Simulation summary

PBE gives WMoO6 (Cmm2) (+1.5% uniaxial strain along [001]) a computed bandgap of 1.01 eV. HSE06@PBE predicts that CsLaMoO5 (#129) (external pressure of 9 GPa) has a computed bandgap of 4.93 eV. LDA gives ordered PbSe0.125Te0.875 (#12) (uniaxial strain ε = -1.6% along [010]) a computed bandgap of 0.33 eV. GW (G₀W₀@PBE) predicts that ordered Zr0.5Hf0.5O2 (#119) (at the lattice parameters of ZrTiO4) has a computed bandgap of 6.03 eV. PBEsol predicts that hexagonal zinc sulphide (uniaxial ε_[0001] = +1%, ε_⊥ = 0) has a computed bandgap of 2.09 eV. As measured, unstrained ZnS (2H, P63mc) has a band gap of 3.91 eV (2 K, gap at Gamma). PBE+D3(BJ) predicts that V2TaMoS8 (#187) (+1.5% biaxial strain parallel to (0001)) has a computed bandgap of 0.00 eV. r2SCAN predicts that RhCoPd2 (C2/m) has a computed bandgap of 0.00 eV. HSE06 predicts that Au6CdZrSe6 (#146) (-0.75% biaxial strain parallel to (0001)) has a computed bandgap of 1.16 eV. PBE0@PBE predicts that PTaF8 (#65) (external pressure of 1.5 GPa) has a computed bandgap of 4.58 eV. PBEsol predicts that SnGeSeTe (R3m) (+1% uniaxial strain along [0001]) has a computed bandgap of 0.39 eV. PBEsol gives HfVSe4 (Cmmm) (+1% uniaxial strain along [100]) a computed bandgap of 0.00 eV. GW (G₀W₀@PBE) predicts that ordered Sn0.5Si0.5O2 (#47) (external pressure of 20 GPa) has a computed bandgap of 4.91 eV. HSE06 gives germanium(II) oxide (#64) a computed bandgap of 2.73 eV. PBE+D3 gives Rb4Si2GeCS2 (#8) (uniaxial ε_[100] = +2.4%, ε_⊥ = 0) a computed bandgap of 1.01 eV. optB88-vdW gives palladium disulfide (#205) (at the lattice parameters of PdSe2) a computed bandgap of 0.00 eV. In the lab, unstrained PdS2 (Pbca) shows a band gap of 0.7 eV. GW (G₀W₀@PBE) gives HfO2 (P42/nmc) (+1.6% biaxial strain in the (001) plane, other dimensions held) a computed bandgap of 6.12 eV. Measurements on unstrained HfO2 (phase not stated) find a band gap of 5.9 eV.